We ran DFT-PBE on ZrSiC₂ (P6₃mc) and found that its lattice constant a is 3.314 Å, its lattice constant c is 11.31 Å, its density is 4.425 g/cm³ and its mean distance to the nearest neighbour is 1.984 Å. We ran DFT-PBE on CoCu₅Sn₆ (R-3) (biaxially strained by -1.5% in the (0001) plane) and found that its lattice constant a is 7.016 Å, its lattice constant c is 15.62 Å, its density is 8.144 g/cm³, its mean distance to the nearest neighbour is 2.573 Å, its shortest distance from Cu to its first shell of neighbours is 2.549 Å and its longest distance from Cu to its first shell of neighbours is 2.730 Å. When Li₂La₂Ti₃O₁₀ (I4/mmm) is calculated with DFT-PBEsol, the lattice constant a is 3.837 Å, the lattice constant c is 26.25 Å, the density is 5.116 g/cm³, the mean distance to the nearest neighbour is 1.975 Å, the shortest distance from Li to its first shell of neighbours is 2.021 Å and the longest distance from Li to its first shell of neighbours is 2.021 Å. As measured, it has a = 3.83, c = 26.56 Å (powder X-ray diffraction). We ran PBE+D3(BJ) on GeSbSe (Pnna) (biaxially strained by -1.5% in the (001) plane) and found that its lattice constant a is 5.297 Å, its lattice constant b is 10.63 Å, its lattice constant c is 12.12 Å, its density is 5.324 g/cm³, its mean distance to the nearest neighbour is 2.477 Å and its shortest distance from Se to its first shell of neighbours is 2.388 Å.